Compound & Symmetry & Method & Result & expt. \\
\hline
NbVS3 & P-3 & r2SCAN+rVV10 & largest atomic magnetic moment 1.77 μB; net magnetization 0.00 T; absolute DOS spin polarization at E_F 0.00 %; E(lowest non-FM order) − E(FM) -51 meV per magnetic atom & - \\
RhZn3Sb3 & Pnma, #62 & r2SCAN+rVV10 & net magnetic moment μ 0.00 Bohr magnetons per atom & - \\
Na3Fe5O12 & I41/acd, #142 & r2SCAN+U & largest atomic magnetic moment 3.60 μB; net magnetization 0.15 T; absolute DOS spin polarization at E_F 100 %; E(lowest non-FM order) − E(FM) -102 meV per magnetic atom & - \\
B4CF8 & I-4, #82 & rev-vdW-DF2 & calculated E_g^dir 6.98 eV & - \\
V5MnNi2 & P-4m2, #115 & r²SCAN & largest atomic magnetic moment 2.77 μB; net magnetization 0.00 T; absolute DOS spin polarization at E_F 0.00 % & - \\
Fe3Co4In & Im-3m, #229 & PBEsol & G-modulus 90 GPa; elastic modulus 233 GPa & - \\
BaMn2As2 & I4/mmm, #139 & r2SCAN+rVV10 & calculated VBM–CBM gap 0.51 eV & band gap 0.86 eV (single crystal, infrared transmission) \\
Cs4WS5 & P21/m, #11 & r²SCAN & formation energy per atom -1.20 eV/atom & - \\